Calculated properties

formula, symmetry, case, theory, remark, result, expt.
(010)-oriented double perovskite ScSr2SbO6 surface, P21/c, 11.4 Å thick film, MS1, -, electron affinity 3.24 eV, -
Sc2CF2, P-3m1, -, HSE12s, -, mean electron effective mass 0.62 electron masses, -
(100)-oriented ordered PbSe0.5Te0.5 surface, Pmn21, 11.1 Å thick film, HSE06, -, surface energy 0.31 J/m², -
I, C2, -, r2SCAN+D3(BJ), -, calculated widest gap near the Fermi level 1.106 eV; calculated gap between filled and empty levels 1.106 eV, I (Cmce): band gap 1.35 eV (electrical and photoconductivity measurements)
MgPb6S7, C2/m, "(001) surface, 9.1 Å film", PBEsol, -, surface energy 0.29 J/m², -
Cu2SiS3, Cmc21, -, HSE06, -, lattice constant a 11.00 Å; lattice constant b 6.418 Å; lattice constant c 6.052 Å; density 3.907 g/cm³; mean distance to the nearest neighbour 2.171 Å; mean distance from S to its 4 nearest neighbours 2.266 Å, "a = 3.684, c = 6.004 Å (high-temperature form, 298 K, on the paper's own axes), density 3.81 g/cm³ (high-temperature form)"
Hf3TaN4, Pmm2, -, r2SCAN, -, lattice constant a 3.093 Å; lattice constant b 5.457 Å; lattice constant c 5.365 Å, -
stibnite (antimony trisulfide), -, -, HSE06+D3(BJ), -, calculated widest gap near the Fermi level 1.816 eV; calculated gap between filled and empty levels 1.816 eV, "band gap 1.7 eV (orthorhombic stibnite, single crystal, optical absorption)"
In3Au4Sb3, P3m1, "neutral vacancy on the gold sublattice (site 1 of 4), 30 atoms per supercell", r2SCAN, -, mean outward shift of the defect site's first shell of neighbours -0.080 Å; largest shift of a host atom 0.389 Å, -
AlGaSc2N4, P2/m, -, HSE06, -, calculated widest gap near the Fermi level 2.287 eV; calculated gap between filled and empty levels 2.287 eV, -
Bi4InTe7, P-3m1, "neutral vacancy on the tellurium sublattice (site 3 of 4), 36-atom simulation cell, with respect to the elemental phases", rVV10, -, formation energy 1.62 eV, -
In3AlGa12Sr2Ba2, I4mm, -, PBEsol, -, energy of mixing from BaSrGa6Al2 and BaSrGa6In2 in the P4mm structure 0.398 meV/atom, -
BiSnAg, R-3m, "neutral silver self-interstitial, 24-atom simulation cell, with respect to the elemental phases", r2SCAN+SOC, doubtful: it includes the strain energy of another functional's geometry, formation energy 0.26 eV, -
body-centered cubic tungsten, -, "tin at a substitutional site, 1 in every 54 substituted", PBEsol, doubtful, substitution energy 1.21 eV, -
Zr5C4N, Immm, -, HSE06, -, calculated band gap 0.00 eV, -
(101)-oriented uranium dibismuthide surface, P4/nmm, 7.9 Å thick film, rVV10, not the ground state; doubtful: it includes the strain energy of another functional's geometry, surface energy 0.80 J/m², -